Computed values

When Zr₅Ge₃ (P6₃/mcm, #193) is calculated with DFT-PBEsol, the magnetization M is 0.00 Bohr magnetons per atom.
When LiBa3Sn3 (C2/m) is calculated with r2SCAN+rVV10, the elongation of the Wulff shape is 1.15, the Wulff shape flatness is 1.087, the percentage area of the main crystallographic form in the equilibrium habit is 25 %, the weighted surface energy γ̄ (Wulff shape) is 0.60 J/m², the formation energy E_f of 5 nm NPs is -0.593 eV/atom and the Wadell sphericity of the Wulff polyhedron is 0.92.
When Ni₃Si₂ (Cmcm, #63) is calculated with DFT-r2SCAN, the calculated VBM–CBM gap is 0.00 eV.
Measurements on Lu (P63/mmc) find a work function of 3.3 eV (experimental value quoted from Michaelson's 1977 compilation). When the (101̄0) surface of hcp lutetium is calculated with r2SCAN+rVV10, the vacuum work function is 3.63 eV.
We ran DFT-HSE06 on GaSi₃₁O₆₄ (C2, #5) and found that its calculated VBM–CBM gap is 0.48 eV.
When the (001) surface of Cu₂ZnSnTeSe₃ (Cm, #8) is calculated with r2SCAN+rVV10, the E_surf is 0.46 J/m².
We ran DFT-r2SCAN on the (010) surface of monoclinic lanthanum oxyorthosilicate and found that its E_surf is 0.89 J/m².
We ran DFT-HSE06 on Cu3Ni4HfV16O48 (C2) and found that its calculated VBM–CBM gap is 1.60 eV.
When NiIrSi (Pnma) is calculated with DFT-r2SCAN, the heat of formation is -0.55 eV/atom.
As measured, BaO2 (I4/mmm) has a density of 5.43 g/cm³ (tetragonal). We ran DFT-r2SCAN on tetragonal BaO2 (I4/mmm) and found that its density is 5.65 g/cm^3, its energy relative to the most stable decomposition products is -208 meV atom⁻¹ and its cohesive energy (E_coh) is 4.66 eV/atom.
When the (110) surface of Sr₆NbO₈ (Fm3̄m, #225) is calculated with DFT-r2SCAN, the vacuum work function is 2.32 eV.
When Y₂MgTe₄ (Fd3̄m, #227) is calculated with G0W0 with spin-orbit coupling, the calculated VBM–CBM gap is 1.67 eV.
We ran DFT-r2SCAN on Au3Al (Pm-3m) and found that its magnetization M is 0.00 Bohr magnetons per atom.
When the (114) surface of (XeF₂)(IF₅) (I4/m, #87) is calculated with r2SCAN+rVV10, the E_surf is 0.16 J/m².
We ran DFT-r2SCAN on the (151) surface of YMnB (Cmcm, #63) and found that its vacuum work function is 2.48 eV.
We ran an optimally tuned hybrid with spin-orbit coupling on Zn2SnGeN4 (Pmn21) and found that its calculated VBM–CBM gap is 2.05 eV.